- Bi₄P₂Se₃ in P3̄m1, on the lattice of Bi4As2Se3: HSE06+D3 calculated smallest direct gap 0.827 eV
- SnGe₆Se₃Te₄ in R3m, +1.5% biaxial strain in the (0001) plane: rev-vdW-DF2 (remark: doubtful) electron effective mass 0.18 electron masses
- NbFe₂B₄ in Immm: DFT-r2SCAN (remark: doubtful: it includes the strain energy of another functional's geometry) formation energy -0.43 eV per atom
- Ti₄Ru₂NiAl₉ in P4mm, +1% uniaxial strain along [001]: rMS-RPBEl density of states within about 0.4 eV of the Fermi level 0.661 states/eV per atom
- Hf₃AuN in Pm3̄m, +2% biaxial strain in the (110) plane, other dimensions held: DFT-HSE06 calculated band gap 0.00 eV
- CsBe₄As₂P in C2/m: TM formation energy -0.19 eV per atom
- MoSnPtS₆ in P3m1: MS0 calculated band gap 0.00 eV
- VMo₄Sn in Cmmm, at 6 GPa: TASK calculated band gap 0.00 eV
- LiAgIn₂Se₄ in Aem2: DFT-r2SCAN formation energy -0.75 eV per atom
- Mg2Sc2Pd3Pt9 in I4/mmm: r2SCAN+SOC density of states within about 0.4 eV of the Fermi level 0.767 states/eV per atom
- TiNi6Ga in P4/mmm, +1.8% shear strain between [100] and [001]: HLE17 density of states within about 0.2 eV of the Fermi level 0.568 states/eV per atom
- V₂Cu₃Pd₃ in Fmmm: WC magnetic moment 0.66 μB per atom
- Al2GeS in I-42d, at 6 GPa: optB88-vdW electron effective mass 0.30 electron masses
- Zr₂Si (dizirconium silicide) in P6̄2m: PET-MAD-S 1.6 (machine-learned potential) volume 19.9 Å³ per atom; vs measured: Zr2Si (I4/mcm): volume 19.39 Å³/atom (diffraction)
- Nb₃Ru₅Co₄ in Pmmm: DFT-PBEsol lowest optical phonon at the zone centre (negative if imaginary) 107.5 cm⁻¹
- Pb₂CdBi₂ in I4/mmm: DFT-r2SCAN (remark: doubtful: it relaxed to a cell whose proportions differ from the given one's by over 8%) volume 37.5 Å³ per atom